We ran r2SCAN+D3(BJ)-ATM on a (110)-oriented surface of tetragonal BaGeAs2 [I-42d, No. 122] (7.9 Å thin film) and found that its calculated lowest direct band-gap energy E_dir is 1.296 eV.
We ran hybrid DFT (HSE06) on IrBiP [P21/c] and found that its calculated lowest direct band-gap energy E_dir is 0.622 eV.
We ran r2SCAN+D4 on a 2D sheet of rhombohedral BiSbSe2Te [R3m, No. 160] (2-layer) and found that its calculated lowest direct band-gap energy E_dir is 0.921 eV. As measured, bulk BiSbSe2Te (alloy, R-3m) has a band gap of 0.26 eV (5 K, onset of infrared transmittance).
We ran WC on a (010)-oriented surface of monoclinic NaO2Br [P21/c, No. 14] (5.7 Å thin film) and found that its calculated lowest direct band-gap energy E_dir is 2.051 eV.
We ran rVV10 on a (110)-oriented surface of γ-CuI (12.6 Å thin film) and found that its calculated lowest direct band-gap energy E_dir is 1.393 eV. In experiments on bulk CuI (F-43m), the band gap is 2.95 eV (298 K).
When a (100)-oriented surface of α-Mg2C3 (13.2 Å thin film) is calculated with HSE12s, the calculated lowest direct band-gap energy E_dir is 2.025 eV.
When a (010)-oriented surface of monoclinic KNO2 [P21/c, No. 14] (14.3 Å thin film) is calculated with HSEsol, the calculated lowest direct band-gap energy E_dir is 4.277 eV.
We ran HISS on a 2D sheet of monoclinic PbCdSn2S4 [Pm, No. 6] (2-layer) and found that its calculated lowest direct band-gap energy E_dir is 0.341 eV.
We ran HSE12 on a (100)-oriented surface of orthorhombic MgZn2S2Te [Imm2, No. 44] (10.0 Å thin film) and found that its calculated lowest direct band-gap energy E_dir is 2.831 eV.
When a 2D sheet of rhombohedral CaPS3 [R-3, No. 148] (1L) is calculated with HISS, the calculated lowest direct band-gap energy E_dir is 4.487 eV and the orientationally averaged effective hole mass (harmonic average) is 1.613 mₑ.
When the (010) surface of BaMg2S3 [Immm] (7.7 Å film) is calculated with hybrid DFT (HSE06), the calculated lowest direct band-gap energy E_dir is 2.526 eV.
We ran DFT (PBEsol) on a (10-10) film of MgCd3Zn2S6 (about 12 Å thick ({11-20} on the underlying hexagonal axes), with Te for the outermost S) and found that its calculated lowest direct band-gap energy E_dir is 2.083 eV.
When cubic CoPSe [P213, No. 198] is calculated with HSEsol, the calculated lowest direct band-gap energy E_dir is 1.971 eV.
When Pb5Se4Te [I4/mmm] is calculated with hybrid DFT (HSE06), the calculated lowest direct band-gap energy E_dir is 0.672 eV.
When a film with its surfaces parallel to the (001) planes of CsLiPbSe2 (~10 Å thick, indexed on the ordered crystal's axes, outermost Cs replaced by Tl) is calculated with hybrid DFT (HSE06), the calculated lowest direct band-gap energy E_dir is 1.688 eV.
We ran hybrid DFT (HSE06) on monoclinic InGaS2Se [Cm, No. 8] and found that its calculated lowest direct band-gap energy E_dir is 1.448 eV.
When the (001) surface of CsKO [C2/m] (6.8 Å film) is calculated with hybrid DFT (HSE06), the calculated lowest direct band-gap energy E_dir is 1.700 eV.
When a (010)-oriented surface of monoclinic Cd4HgSeTe4 [Cm, No. 8] (9.1 Å thin film) is calculated with DFT (PBEsol), the calculated lowest direct band-gap energy E_dir is 1.228 eV.
We ran HSE06+D3 on a 2D sheet of triclinic Sn2SSe3 [P-1, No. 2] (2-layer) and found that its calculated lowest direct band-gap energy E_dir is 1.587 eV.
When rhombohedral KAgF6 [R-3m, No. 166] is calculated with DFT-LDA, the calculated lowest direct band-gap energy E_dir is 0.888 eV.
We ran HSE06+D3 on a 2D sheet of monoclinic SbAsO3 [P21/c, No. 14] (3-layer) and found that its calculated lowest direct band-gap energy E_dir is 4.905 eV.
We ran r2SCAN+D3(BJ) on epsilon-InSe [P-6m2] and found that its calculated lowest direct band-gap energy E_dir is 0.822 eV. Experimentally, it has a band gap of 1.31 eV (4 K, near-band-edge photoluminescence peak).
We ran SG4 on a sheet of W2MoS4Te2 [Cm] (2 layers) and found that its calculated lowest direct band-gap energy E_dir is 0.709 eV.
We ran WC on a (11-20)-oriented surface of rhombohedral SrTiSb2 [R-3m, No. 166] (4.1 Å thin film) and found that its calculated lowest direct band-gap energy E_dir is 0.748 eV.